[PBEsol] B4 MgS, starting prototype: wurtzite: modulus of rigidity (Hill average) = 17.81 GPa, isotropic Young's modulus in the Voigt–Reuss–Hill (VRH) scheme = 48.48 GPa, relative total energy (P42/mnm phase taken as zero) = -29.22 meV/atom, ν_VRH = 0.361, longitudinal sound speed in the polycrystalline material = 6.279 km/s
[LDA (VWN)] KNbO2 in R3m: theoretical E_g^dir = 1.553 eV
[HSE06] NbBiFe2O6 in R3, no. 146: magnetic moment per atom = 0.80 μ_B/atom
[r2SCAN] Ru2WMg in P4/mmm, no. 123: D(E) averaged from about 0.2 eV below to about 0.2 eV above E_F = 0.343 states/eV per atom, average electron speed at the Fermi level = 4.314 10⁵ m/s, ħω_p (directional average) = 3.886 eV, in-plane Drude plasma frequency = 4.492 eV, Drude plasma energy ħω_p along the c axis = 2.229 eV, direction-averaged ρλ = 19.07 10⁻¹⁶ Ω m²
[PET-OMAD-S (machine-learned potential)] t-HfO2: mean atomic volume = 10.9 A^3/atom; vs experimental value: HfO2 (P21/c): volume = 11.53 Å³/atom (diffraction)
[PBEsol] VGe2 in P6222: D(E) averaged from about 0.4 eV below to about 0.4 eV above E_F = 0.524 states/eV per atom
[HSE06] BeCd2SeTe2 in Imm2, no. 44: theoretical E_g^dir = 1.729 eV
[LDA] Ba2SiS4 in Ama2: theoretical E_gap = 2.86 eV
[vdW-DF] CoIrSi2 in Pmn21, no. 31 (remark: doubtful: it includes the strain energy of another functional's geometry): ΔE_f = -0.39 eV per atom
[revTPSS] SrCaNi2C2 in Fmmm: D(E) averaged from about 0.4 eV below to about 0.4 eV above E_F = 0.445 states/eV per atom
[r2SCAN] Mn6FeCoNi4 in I4/mmm: magnetic moment per atom = 2.24 μ_B/atom
[r2SCAN] MgCdSeTe in R3m: ΔE_f = -0.95 eV per atom